Crystal & Space group & System & Method & Remark & Result & measured \\
\hline
HfBe$_2$ & P6/mmm, #191 & - & r2SCAN & - & shear modulus 111 GPa; elastic modulus 260 GPa & - \\
Fe3Co2 & R-3m & (01-15) surface & r2SCAN & - & E$_{surf}$ 2.64 J/m² & - \\
Ta$_4$SiC$_2$ & Cmcm, #63 & - & r2SCAN & - & shear modulus 126 GPa; elastic modulus 326 GPa & - \\
Sc6FeSb2 & P-62m & - & r2SCAN & - & density ρ 4.73 g cm⁻³; E$_{compound}$ − E$_{competing}$ phases 19 meV per atom; cohesive energy (E$_{coh}$) 4.38 eV/atom; electronic density of states at the Fermi level N(E$_F$) 0.65 per eV per atom & - \\
ZrTi$_2$N & Cmmm, #65 & - & isotropic Eliashberg theory in r²SCAN & - & isotropic Eliashberg T$_c$ 0.0 K & - \\
LiNiBO$_3$ & C2/c, #15 & - & r²SCAN+U & - & density ρ 3.69 g cm⁻³; E$_{compound}$ − E$_{competing}$ phases 57 meV per atom & - \\
double perovskite Sr$_2$AlTaO$_6$ & Fm$\bar{3}$m, #225 & - & HSEsol & - & volume per atom 11.5 Å^3/atom & - \\
MgNi$_3$Si$_2$ & Imm2, #44 & - & PBEsol & - & K$_0$ 153 GPa & - \\
Li$_2$BeSiS$_4$ & I$\bar{4}$, #82 & - & an independent-particle absorption spectrum (r²SCAN+rVV10, shifted to HSE06's gap) & - & calculated optical absorption edge minus bandgap 0.82 eV; birefringence value (Δn) at λ = 589 nm 0.011; index of refraction n for 589 nm light 2.19 & - \\
Sn$_2$Sb$_2$Te$_4$S & P$\bar{3}$m1, #164 & - & HSE06 & - & calculated band-gap energy 0.57 eV & - \\
ScV2O6 & Cm & - & r²SCANh & - & calculated band-gap energy 1.35 eV & - \\
Sc$_3$AlSi$_2$ & Cmcm, #63 & (113) facet & r2SCAN & - & E$_{surf}$ 1.33 J/m² & - \\
HgSnS$_3$ & C222$_1$, #20 & temperature: 300 & r2SCAN & - & lattice thermal conductivity along [001] at 300 K obtained by solving the BTE with r2SCAN force constants 0.78 W/mK & - \\
ZnHfN2 & P3m1 & - & r²SCAN+rVV10 & - & max. AOFM for longitudinal acoustic waves 3.34 10⁻¹⁵ s³/kg; max. Brillouin FOM (n⁷p²/ρv) 70.9 10⁻⁹ m² s/kg; mean refractive index change per unit pressure -1.16 10⁻³ per GPa; maximum stress-optic coefficient 8.50 per TPa & - \\
ordered Hg$_{0.75}$Cd$_{0.25}$Te & P$\bar{4}$3m, #215 & temperature: 300 & Boltzmann equation in PBEsol & without scattering by electrons & directionally averaged lattice thermal conductivity κ$_l$ at 300 K from the phonon BTE with PBEsol force constants 1.29 W/mK; lowest directional κ$_L$ at 300 K from the PBEsol phonon Boltzmann transport equation 1.29 W/mK; max/min anisotropy ratio of κ$_{lat}$ at 300 K from Boltzmann transport calculations using the PBEsol functional 1.00 & - \\
BaRh6B4 & P6/mmm & - & r2SCAN & - & fraction of the positive contribution to thermal expansion canceled by modes with negative Grüneisen parameters at 300 K (r2SCAN) 0.00 %; r2SCAN full-QHA average linear CTE at 300 K 8.7 10⁻⁶/K & - \\
Pr$_2$Ga$_2$Ge & Cmcm, #63 & - & r2SCAN & - & shear modulus 52 GPa; elastic modulus 126 GPa & - \\
Ge$_5$Te$_6$ & P$\bar{3}$1c, #163 & - & r2SCAN & - & K$_0$ 24 GPa & - \\
Al$_2$Te$_2$Se & Imm2, #44 & - & derived from AMSET without the carriers' screening of phonons (r²SCAN's bands fitted to HSE06's, with spin-orbit coupling), and from the phonons' Boltzmann equation (r²SCAN+rVV10) & - & peak n-type ZT at 600 K with the lattice thermal conductivity scaled from 300 K 0.342 & - \\
Ba2InNbO6 & Fm-3m & - & G0W0 from r²SCAN, with spin-orbit coupling where it matters, at 300 K & - & m*$_{DOS}$ (electrons, G0W0) 6.70 mₑ & - \\
Cr$_6$O$_{11}$ & P$\bar{1}$, #2 & - & r2SCAN & - & heat of formation -2.25 eV/atom & - \\
ordered Mg$_{0.5}$Cd$_{0.5}$SnAs$_2$ & I$\bar{4}$, #82 & (121) facet & r²SCAN+rVV10 & - & E$_{surf}$ 0.80 J/m² & - \\
Hf$_3$MoN$_6$ & Cmc2$_1$, #36 & - & r2SCAN & - & lattice contribution to the thermal conductivity along a at 300 K (Boltzmann transport, r2SCAN functional) 6.77 W/mK; phonon thermal conductivity along b at 300 K from r²SCAN Boltzmann transport calculations 4.37 W/mK; lattice thermal conductivity along [001] at 300 K obtained by solving the BTE with r2SCAN force constants 7.33 W/mK; κ-weighted median phonon MFP (r2SCAN, BTE, 300 K) 46.6 nm; Tr(κ$_L$)/3 of the isotopically pure material at 300 K (BTE, r2SCAN functional) 6.19 W/mK; r2SCAN BTE 4ph share of heat-carrying phonon scattering at T = 300 K 4.0 % & - \\
orthorhombic Ag$_8$SiS$_6$ & - & - & r2SCAN & - & Debye velocity v$_D$ 1.61 km s⁻¹; highest acoustic velocity v$_{max}$ over all propagation directions 3.50 km s⁻¹; slowest speed of sound in any crystal direction 1.22 km s⁻¹; polycrystalline acoustic impedance 20.1 MRayl; Cahill minimum thermal conductivity κ$_{min}$ at 300 K 0.45 W/mK & mean speed of sound = 1.487 km/s (polycrystal, 300 K, ultrasonic speeds of sound) \\